Calculated properties

Formula	Symmetry	Case	Method	Remark	Result	experiment
Li5Mg3	Cmmm, no. 65	-	LAK	-	ΔHf -0.03 eV atom⁻¹	-
cubic ReO3	-	(001) biaxial strain, ε∥ = +2.4%, ε⊥ = 0	PBE	doubtful	mean density of states in a window of roughly ±0.2 eV centred on EF 0.232 states/eV per atom	-
nickeline (NiAs)	-	-	revPBE	-	mean density of states in a window of roughly ±0.2 eV centred on EF 0.642 states/eV per atom	-
diamond (C)	-	ε_[001] = +1.6%, uniaxial	GFN1-xTB (tight binding)	-	calculated band gap 5.79 eV	unstrained C (diamond II, Fd-3m): band gap = 5.47 eV
ordered Ta0.5Nb0.5C	P-3m1, no. 164	-	PBE	-	average volume per atom 11.9 Å³/atom	-
wurtzite BP	P6_3mc, no. 186	at a pressure of 6 GPa	GFN1-xTB (tight binding)	-	average volume per atom 11.6 Å³/atom	BP (F-43m) at ambient pressure: volume = 11.68 Å³/atom (diffraction)
α-GaF3	-	-	PBEsol	-	average volume per atom 11.8 Å³/atom	volume = 11.77 Å³/atom (293 K, diffraction)
alpha-CsCl	Pm-3m, no. 221	-	PBE	-	average volume per atom 37.0 Å³/atom	volume = 34.84 Å³/atom (diffraction)
SrAlSiH	P3m1, no. 156	-	PBE0@PBE	-	calculated minimum vertical band gap 2.365 eV	-
ordered Mg0.5Zn0.5O	P-6m2, no. 187	(0001) plane strained biaxially by -3%	PBEsol	-	C13 101.2 GPa; C33 187.8 GPa; C44 77.82 GPa; E_strained − E_unstrained 18.44 meV per atom; average in-plane normal stress (+ tensile, − compressive) -8.934 GPa; νH 0.366	-
W2Mo	I4/mmm, no. 139	-	r2SCAN	-	mean density of states in a window of roughly ±0.2 eV centred on EF 0.459 states/eV per atom; ⟨vF⟩ 7.826 10⁵ m/s; ħω_p (directional average) 7.671 eV; intraband plasma energy for polarisation parallel to the basal plane 7.691 eV; c-axis Drude plasma frequency 7.630 eV; product of resistivity and electron mean free path, averaged over directions 7.998 10⁻¹⁶ Ω m²	-
ordered Sc0.5Ga0.5N	P3m1, no. 156	-	LDA	doubtful: it includes the strain energy of another functional's geometry	ΔHf -1.29 eV atom⁻¹	-
L12 ScPt3	Pm-3m	+4.5% uniaxial strain along [001], other dimensions held	PBE	-	calculated band gap 0.00 eV	-
Na2HgSe2	I4/mmm, no. 139	-	SevenNet-0 (machine-learned potential)	-	ΔHf -0.75 eV atom⁻¹	-
HfSiSe4	I4_1/amd, no. 141	-	PBEsol	-	ΔHf -0.73 eV atom⁻¹	-
zinc-blende InP	F-43m, no. 216	ε_[001] = -3%, uniaxial	GFN1-xTB (tight binding)	-	E_strained − E_unstrained 3.500 meV per atom; uniaxial tensile stress (negative in compression) -1.385 GPa	-